Calculations on hexagonal SnPdU [P6₃/mmc, No. 194] with r2SCAN yield a volume of 20.9 Å³/atom. With PBEsol, we obtain for ZnCdTe2 [R3m] a volume of 31.0 Å³/atom. Calculations on orthorhombic Zn₂ZrHf₅O₂ [Amm2, No. 38] (at 16 GPa) with HSE06 yield a volume of 15.1 Å³/atom. Calculations on orthorhombic ZnCu₂SiS₄ (under uniaxial strain of +1.5% in the [001] direction) with PBEsol yield a volume of 17.7 Å³/atom. Measurements on unstrained ZnCu2SiS4 (Pmn21) find a volume of 18.26 Å³/atom (296 K, diffraction). With HSE06+D3, we obtain for In4S4TeSe [Cm] a volume of 25.2 Å³/atom. Calculations on cubic Cu₂Se [Pn3̄m, No. 224] with rSCAN yield a volume of 23.1 Å³/atom. Measurements on Cu2Se (F-43m) find a volume of 16.60 Å³/atom (diffraction). Calculations on monoclinic NiPd₂Ti₅Si₈ [Pm, No. 6] (-2% (001) biaxial strain) with r2SCAN yield a volume of 14.0 Å³/atom. With PBEsol, we obtain for AgMn2SbTe4 [I-42m] (remark: not the ground state) a volume of 32.4 Å³/atom.